{"formula": "AgBC4PN3", "sg": "R3m", "case": "+1.2% uniaxial strain along [11-20]", "xc": "PBE0-1/3", "calculated band gap [eV]": 6.44}
{"formula": "monoclinic IrSn", "sg": "P2_1/c", "xc": "HSE12s", "calculated band gap [eV]": 0.00}
{"formula": "La2Au4AgSn3", "sg": "P-4m2", "xc": "DFT-r2SCAN", "calculated band gap [eV]": 0.00}
{"formula": "tetragonal Mn2SnGe", "sg": "I4mm", "case": "+2% isotropic strain within the (001) plane", "xc": "HISS", "calculated band gap [eV]": 0.00}
{"formula": "InNiGaF6", "sg": "P312", "xc": "DFT-PBEsol", "calculated band gap [eV]": 1.40}
{"formula": "orthorhombic NaBiS2", "sg": "Pmmn", "xc": "B3LYP", "calculated band gap [eV]": 2.15, "expt.": "NaBiS2 (alloy, Fm-3m): band gap 1.4 eV (nanostructure, optical absorption)"}
{"formula": "Ga4Al3N7", "sg": "R3m", "xc": "CAM-B3LYP+SOC", "calculated band gap [eV]": 5.91}
{"formula": "CsCuTlBi", "sg": "R3m", "xc": "DFT-HSE06", "calculated band gap [eV]": 0.00}
{"formula": "tetragonal CsKCu2C4", "sg": "P4/mmm", "xc": "mBEEF", "calculated band gap [eV]": 2.24}
{"formula": "β-V2O5", "xc": "HSE06+D3(BJ)", "calculated band gap [eV]": 2.84, "expt.": "V2O5 (phase not stated): optical gap 2.2 eV (undoped)"}
{"formula": "Na4Si3Ge", "sg": "Pmm2", "xc": "MS0", "calculated band gap [eV]": 0.00}
{"formula": "monoclinic HfTi2N3", "sg": "C2/m", "xc": "DFT-r2SCAN", "calculated band gap [eV]": 0.00}